[LDA] zinc-blende CuCl: static relative permittivity = 7.3 [lab value: static permittivity 7.7 (zincblende, at 10^9-10^10 Hz, microwave)]
[r2SCAN, with HSE06's ε∞] CdCl2-type NiCl2 [R-3m]: static relative permittivity = 5.1
[PBE+D3] ZnAl2O4 spinel [Fd-3m]: static relative permittivity = 9.1 [lab value: static permittivity 8.5 (ceramic, at 12.3 GHz)]
[r²SCAN] dolomite (CaMg(CO3)2): static relative permittivity = 7.5 [lab value: static permittivity 6.8 (dolomite, at GHz frequency)]
[revPBE+D3] perovskite RbMnF3 [Pm-3m]: static relative permittivity = 10.0 [lab value: static permittivity 8 (298 K, approximate, 100 Hz to 10 MHz, bridge method)]
[B3LYP] orthorhombic LiMgVO4 [Cmcm]: static relative permittivity = 9.4 [lab value: static permittivity 9.1 (microwave dielectric measurement)]
[LDA] beta-Ag2MoO4: static relative permittivity = 10.5 [lab value: static permittivity 8.08 (ceramic, microwave frequency, sintered at 450 °C)]
[GGA-PBE] B3 BeTe: static relative permittivity = 8.6
[r2SCAN0] triclinic Ag2Mo2O7 [P-1]: static relative permittivity = 14.7 [lab value: static permittivity 13.3 (ceramic, microwave, sintered at 460 C)]
[r2SCAN0] La2MgTiO6 [P21/c]: static relative permittivity = 28.5 [lab value: static permittivity 27 (ceramic, microwave frequency, sol-gel)]
[r2SCAN+D3, with PBEsol+U's ε∞] green phase BaDy2CuO5: static relative permittivity = 17.7 [lab value: static permittivity 14.9 (ceramic, microwave frequency)]
[B3LYP] tetragonal Ba2TbNbO6 [I4/m]: static relative permittivity = 49.0 [lab value: Ba(Tb0.5Nb0.5)O3 (alloy): static permittivity 39 (ceramic, microwave frequency)]
[GGA-PBE] SmNbO4 [C2/c]: static relative permittivity = 20.3 [lab value: static permittivity 17.3 (polycrystal, 95.6% dense, Hakki-Coleman microwave resonator)]
[PBE0] β-K2CrO4: static relative permittivity = 8.8 [lab value: static permittivity 7.3 (293 K)]
[RPBE] wurtzite ZnS [P63mc]: static relative permittivity = 9.5 [lab value: ZnS (sphalerite, F-43m): static permittivity 8.3 (mineral)]
[r2SCAN0] CsCl-type CsI [Pm-3m]: static relative permittivity = 7.0 [lab value: static permittivity 6.59]
[RPBE] wolframite-type MgMoO4 [P2/c]: static relative permittivity = 17.2 [lab value: MgMoO4 (C2/m): static permittivity 7.07 (ceramic, at microwave frequency)]
[r2SCAN+D3] geikielite (MgTiO3): static relative permittivity = 17.5 [lab value: static permittivity 17 (ceramic, at 5 GHz)]
[GGA-PBE] cubic LiI: static relative permittivity = 21.6 [lab value: static permittivity 16.85]
[B3LYP] orthorhombic SnSe [Pnma]: static relative permittivity = 14.0 [lab value: static permittivity 45 (orthorhombic, distorted NaCl)]
[r2SCAN0] LiBaF3 [Pm-3m]: static relative permittivity = 12.2 [lab value: static permittivity 11.71 (cubic)]
[HSEsol] cubic AlP: static relative permittivity = 9.4 [lab value: static permittivity 9.6 (cubic)]
[PBE+D3] tetragonal BaNd2ZnO5 [I4/mcm]: static relative permittivity = 27.2 [lab value: static permittivity 22.6 (ceramic, at 8.9 GHz)]
[HSE] hexagonal CdS: static relative permittivity = 8.7 [lab value: static permittivity 8.7 (300 K)]
[LDA] cubic BAs [F-43m]: static relative permittivity = 9.8
[r2SCAN0] chrysoberyl (BeAl2O4): static relative permittivity = 8.5 [lab value: static permittivity 8.93 (chrysoberyl)]
[PBE0] ZnTe [F-43m]: static relative permittivity = 10.0 [lab value: static permittivity 10.4 (zincblende)]
[r2SCAN+rVV10] K2Mo3O10 [C2/c]: static relative permittivity = 8.1 [lab value: static permittivity 5.6 (ceramic, microwave, sintered at 520 C)]
[r2SCAN+D4, with HSE06's ε∞] spinel CdCr2S4: static relative permittivity = 10.2 [lab value: static permittivity 9.79 (spinel, 300 K)]
[BLYP] cubic Sr(NO3)2 [Pa-3]: static relative permittivity = 7.6 [lab value: static permittivity 5.33 (292 K, at 200 kHz)]
[GGA-PBEsol] Ca3Al2Si3O12 [Ia-3d]: static relative permittivity = 9.2 [lab value: static permittivity 8.53 (grossular, 298 K)]
[B3LYP] delafossite CuAlO2 [R-3m]: static relative permittivity = 8.4 [lab value: static permittivity 9.3 (single crystal, in the basal plane, infrared reflectance and fringe fit)]